DFT results

r2SCAN predicts that Pb3Sn2HgTe6 in C2/m has an incompressibility of 43 GPa.
SevenNet-0 (machine-learned potential) predicts that Cd1 Cu1 Hf1 in P-62m (remark: doubtful: it relaxed to a cell whose proportions differ from the given one's by over 8%) has an incompressibility of 116 GPa.
PET-OMat-S (machine-learned potential) gives Pd1 Si1 Zr1 in P-62m an incompressibility of 150 GPa.
PBEsol predicts that Mn2 Pt1 Sc3 in P4/mmm has an incompressibility of 93 GPa.
r2SCAN gives BaGeO3 in R-3m (on the lattice of BaSiO3) an incompressibility of 201 GPa.
PET-MAD-S 1.6 (machine-learned potential) predicts that Al1 Au1 S2 in P42/m has an incompressibility of 13 GPa.
rVV10 predicts that Mo4 S5 Se2 Te1 in Cm has an incompressibility of 44 GPa.
PET-OMat-S (machine-learned potential) gives Fe4 Hf3 Zr1 in P4/mmm an incompressibility of 165 GPa.
rev-vdW-DF2 predicts that Hg1 Te2 Zn1 in P21/m has an incompressibility of 21 GPa.
PET-OMat-S (machine-learned potential) gives Au6 Ni1 Ta1 in P4/mmm an incompressibility of 148 GPa.
PET-MAD-S 1.6 (machine-learned potential) predicts that CdTiGa2 in P4/mmm has an incompressibility of 91 GPa.
PET-OMat-S (machine-learned potential) gives Al3 As2 P1 in I-4m2 an incompressibility of 72 GPa.
MACE-MPA-0 (machine-learned potential) gives Gd3 S1 Sn1 in Pm-3m an incompressibility of 58 GPa.
MACE-MPA-0 (machine-learned potential) predicts that Nb1 Ta6 W5 in Immm has an incompressibility of 269 GPa.
LDA gives FeRh4AuGa2 in P4/mmm an incompressibility of 233 GPa.
MACE-MPA-0 (machine-learned potential) predicts that Co6 Mn5 Si1 in Immm has an incompressibility of 175 GPa.
HSE06 predicts that CeS in Fm-3m has an incompressibility of 99 GPa. As measured, CeS (Fm-3m) has a bulk modulus of 82 GPa.
PBEsol predicts that NpP in P63/mmc has an incompressibility of 87 GPa.
EAM (force field) gives PdCoAu6 in I4/mmm an incompressibility of 175 GPa.
SevenNet-0+D3(BJ) (machine-learned potential) gives Mg2Sb2O7 in P-1 (remark: doubtful) an incompressibility of 103 GPa.
MACE-MPA-0 (machine-learned potential) predicts that Co1 P2 Sr1 V1 in I-4m2 has an incompressibility of 70 GPa.
SevenNet-l3i5 (machine-learned potential) gives Co3 Ir1 Ru1 in R3m an incompressibility of 238 GPa.
PET-OMat-S (machine-learned potential) predicts that Mg3Zn2Se2Te3 in Imm2 has an incompressibility of 41 GPa.
r2SCAN predicts that Ba4 Bi2 N2 Pb1 Sr1 in Cmmm has an incompressibility of 43 GPa.
PBEsol gives Ta2Nb3 in I4/mmm (on the lattice of Ta2Mo3) an incompressibility of 261 GPa.
PET-OMat-S (machine-learned potential) gives Ce1 In3 Sc2 in P4/mmm an incompressibility of 59 GPa.
PBEsol gives Pd3 Pt1 Si4 Zr2 in P-4m2 an incompressibility of 174 GPa.
MACE-MPA-0 (machine-learned potential) predicts that Bi7 Ga5 In2 in R3m has an incompressibility of 38 GPa.
PET-OMAD-S (machine-learned potential) predicts that Ca2 S1 Sb2 Sr2 in I4/mmm has an incompressibility of 40 GPa.
PET-MAD-S 1.6 (machine-learned potential) gives C3 N1 V2 Zr2 in R-3m (in the Ti2V2C3N lattice) an incompressibility of 399 GPa.
SevenNet-0 (machine-learned potential) gives O6 Si1 Sn1 Zn2 in R3 an incompressibility of 200 GPa.
MACE-MPA-0 (machine-learned potential) predicts that Bi1 O6 P1 Sr2 in Cmc21 has an incompressibility of 51 GPa.